HSE06 run on GaBN2 (P3m1, No. 156) finished: calculated energy gap = 4.8 eV
HSE06 run on SrCu6F8 (R-3) finished: calculated energy gap = 1.9 eV
HSE06 run on SnMg7S6Se2 (P3m1, No. 156) finished: calculated energy gap = 1.7 eV
GGA-PBEsol run on alpha-YC2, under uniaxial strain of +1% in the [110] direction finished: calculated energy gap = 0.0 eV; vs experiment: unstrained YC2 (I4/mmm): band gap 0 eV (a metal, no gap)
r²SCAN run on Mg4Zn3O7 (R3m, No. 160), biaxially strained by -1.5% in the (11-20) plane finished: calculated energy gap = 3.1 eV
HSEsol run on RuCo2IrRh2Al6 (Pmm2, No. 25), Pmm2 atomic arrangement with 33% mixed pairs finished: calculated energy gap = 0.0 eV
HSE06+D3 run on SrCl2 (R-3m, No. 166) finished: calculated energy gap = 6.5 eV; vs experiment: SrCl2 (Fm-3m): band gap 7.5 eV
LDA run on Ca3Cu2O5 (Immm) finished: calculated energy gap = 0.0 eV
HSE06 run on MgCu2GeSe4 (I-4, No. 82), with the lattice vectors of MgCu2SnSe4 finished: calculated energy gap = 1.1 eV
MS-PBEl run on V6AlGa (P-4m2, No. 115), biaxially strained by -1% in the (001) plane finished: calculated energy gap = 0.0 eV
LDA run on K2GeF6 (P-3m1, No. 164) finished: calculated energy gap = 5.9 eV
HSE06 run on GaLuO3 (P2/m, No. 10) finished: calculated energy gap = 3.4 eV
HSE06 run on PbHg2S3 (P3m1, No. 156), with the lattice vectors of PbCd2S3 finished: calculated energy gap = 1.3 eV
LDA+SOC run on BaCuZn3 (Pm-3m, No. 221) finished: calculated energy gap = 0.0 eV
HSE06 run on Y6In3O2 (I4/mmm, No. 139), biaxially strained by +1.6% in the (001) plane finished: calculated energy gap = 0.0 eV
HSE06 run on Ti6Sb2O (C2/m, No. 12) finished: calculated energy gap = 0.0 eV
HSE06 run on NbCu2 (Fd-3m, No. 227) finished: calculated energy gap = 0.0 eV
HSE06 run on NaAu3ZrTe4 (P-42m, No. 111), biaxially strained by -2.4% in the (100) plane finished: calculated energy gap = 1.4 eV
r²SCAN0 run on Cs2SnO2 (P-1, No. 2) finished: calculated energy gap = 3.2 eV
GGA-PBEsol run on Pb3CdSe4 (P4/mmm, No. 123), biaxially strained by +2% in the (100) plane finished: calculated energy gap = 0.0 eV
LDA run on In4Ga3AlAs8 (P-4m2, No. 115), under uniaxial strain of -3% in the [110] direction finished: calculated energy gap = 0.0 eV
vdW-DF-cx run on CsKI2O6 (Pm), +1.5% biaxial strain in the (001) plane, other dimensions held finished: calculated energy gap = 3.1 eV
GGA-PBEsol run on NbMoIr6 (P-6m2, No. 187), under uniaxial strain of +0.8% in the [1-100] direction finished: calculated energy gap = 0.0 eV
HSE06 run on fluorite CaF2, biaxially strained by +1.5% in the (110) plane finished: calculated energy gap = 9.2 eV; vs experiment: unstrained CaF2 (Fm-3m): band gap 12.6 eV